First-principles data

According to HISS+SOC, MgCd<sub>2</sub>HgSeTe<sub>3</sub> in Cm, #8 has a calculated electronic band gap of 1.31 eV.

At the HSE level, K<sub>2</sub>LiGaF<sub>6</sub> in Fm-3m, #225 shows a calculated electronic band gap of 8.96 eV.

According to HSE, Ag<sub>3</sub>PS<sub>4</sub> in Pmn2<sub>1</sub>, #31 (+0.5% isotropic strain within the (001) plane) has a calculated electronic band gap of 2.20 eV. When unstrained Ag3PS4 (Pmn21) is measured, the band gap is 2.43 eV (powder, diffuse reflectance).

According to HSE, SnGeSi4 in P3m1 (remark: doubtful) has a calculated electronic band gap of 0.25 eV.

At the HSE level, InSn in P4/mmm, #123 (at 2 gigapascals) shows a calculated electronic band gap of 0.00 eV. As measured, InSn (phase not stated) at ambient pressure has a band gap of 0 eV (a metal, no gap).

At the r²SCAN level, Ta<sub>2</sub>GaC MAX phase (+2.4% isotropic strain within the (0001) plane) shows a calculated electronic band gap of 0.00 eV.

At the HISS level, Mg<sub>2</sub>ZnCdSe<sub>4</sub> in Cm, #8 ((010) in-plane biaxial strain of +3%, no out-of-plane cell relaxation) shows a calculated electronic band gap of 2.68 eV.

At the HSE level, YSc2InN4 in Cmmm (+1% biaxial strain in the (001) plane, other dimensions held) shows a calculated electronic band gap of 1.84 eV.

According to HSE, MgCdSn<sub>2</sub>P<sub>4</sub> in I-4, #82 has a calculated electronic band gap of 1.69 eV.

At the r²SCAN level, NaAgZnSiTe4 in I-4 shows a calculated electronic band gap of 1.70 eV.

At the BEEF-vdW level, HgP2 in P63/mmc (remark: doubtful: it relaxed to a cell whose proportions differ from the given one's by over 8%) shows a calculated electronic band gap of 0.37 eV.

At the AM05 level, LaTiNO<sub>2</sub> in I2<sub>1</sub>2<sub>1</sub>2<sub>1</sub>, #24 shows a calculated electronic band gap of 1.30 eV.